{"formula": "Al10CuPt4", "sg": "I4/mmm, #139", "case": "under uniaxial strain of -1.2% in the [110] direction", "xc": "SevenNet-l3i5 (machine-learned potential)", "volume [Å³ per atom]": 17.2}
{"formula": "TiSiGe", "sg": "C2/m, #12", "case": "(001) in-plane biaxial strain of -1.2%", "xc": "LDA", "volume [Å³ per atom]": 14.2}
{"formula": "TaNbN2", "sg": "P-6", "xc": "PBE", "volume [Å³ per atom]": 11.6}
{"formula": "LaSbAl2O6", "sg": "R32", "xc": "SevenNet-0+D3(BJ) (machine-learned potential)", "volume [Å³ per atom]": 10.7}
{"formula": "In3ScAl2N6", "sg": "P31m", "case": "-2.4% uniaxial strain along [11-20]", "xc": "PBE", "volume [Å³ per atom]": 13.7}
{"formula": "VTaN2", "sg": "P3m1, #156", "case": "under uniaxial strain of -3% in the [0001] direction", "xc": "PET-OMat-S (machine-learned potential)", "volume [Å³ per atom]": 11.3}
{"formula": "WVN2", "sg": "Pmn21, #31", "case": "(001) in-plane biaxial strain of +1.5%", "xc": "PET-OMat-S (machine-learned potential)", "volume [Å³ per atom]": 11.6}
{"formula": "MnLiS2", "sg": "C2/m, #12", "xc": "r2SCAN", "remark": "not the ground state", "volume [Å³ per atom]": 16.1}
{"formula": "B3P2As", "sg": "I-4m2, #119", "case": "under uniaxial strain of +0.5% in the [100] direction", "xc": "GFN1-xTB (tight binding)", "volume [Å³ per atom]": 12.4}
{"formula": "PdCo2", "sg": "P-3m1, #164", "xc": "PBE", "volume [Å³ per atom]": 12.6}
{"formula": "cinnabar-type HgSe", "xc": "PBE+D4", "volume [Å³ per atom]": 25.9, "experimental value": "HgSe (F-43m): volume 27.98 Å³/atom (diffraction)"}
{"formula": "Fe", "sg": "Fm-3m, #225", "case": "(001) in-plane biaxial strain of -0.8%", "xc": "PET-OMAD-S (machine-learned potential)", "volume [Å³ per atom]": 9.8, "experimental value": "unstrained Fe (Im-3m): volume 11.78 Å³/atom (diffraction)"}
{"formula": "CuBa2O2Te", "sg": "P4/mmm, #123", "xc": "PBE", "volume [Å³ per atom]": 22.9}
{"formula": "Cd2CaAs2", "sg": "P-3m1, #164", "xc": "PET-MAD-S 1.6 (machine-learned potential)", "volume [Å³ per atom]": 24.2, "experimental value": "volume 23.99 Å³/atom (diffraction)"}
{"formula": "Al5Ti3", "sg": "Pmmm, #47", "xc": "EAM (force field)", "volume [Å³ per atom]": 17.2}
{"formula": "YFe2B2", "sg": "I4/mmm", "case": "-3% biaxial strain in the (100) plane", "xc": "PBE", "volume [Å³ per atom]": 11.7}
{"formula": "B4N3P", "sg": "P-43m, #215", "xc": "optB88-vdW", "volume [Å³ per atom]": 7.4}
{"formula": "cubic TiPbO3", "case": "Pmmm initial structure", "xc": "PBE", "volume [Å³ per atom]": 12.5, "experimental value": "TiPbO3 (P4mm): volume 12.67 Å³/atom (158 K, diffraction)"}
{"formula": "In", "sg": "I4/mmm", "xc": "PBEsol", "volume [Å³ per atom]": 25.8, "experimental value": "volume 26.14 Å³/atom (diffraction)"}
{"formula": "FeMnGe", "sg": "P63/mmc, #194", "xc": "PBEsol", "volume [Å³ per atom]": 11.8}
{"formula": "Zr3SrBa2O9", "sg": "Amm2, #38", "xc": "rigid-ion Morse (force field)", "remark": "doubtful", "volume [Å³ per atom]": 14.6}
{"formula": "Ti3HfO8", "sg": "C2/m, #12", "xc": "LDA", "volume [Å³ per atom]": 10.6}
{"formula": "KAsO2", "sg": "Pbcm, #57", "case": "(100) in-plane biaxial strain of +2%", "xc": "PBEsol", "volume [Å³ per atom]": 18.5, "experimental value": "unstrained KAsO2 (Pbcm): volume 18.03 Å³/atom (diffraction)"}
{"formula": "TaSi5C6", "sg": "P3m1, #156", "case": "(11-20) in-plane biaxial strain of -2.4%", "xc": "GFN1-xTB (tight binding)", "volume [Å³ per atom]": 11.3}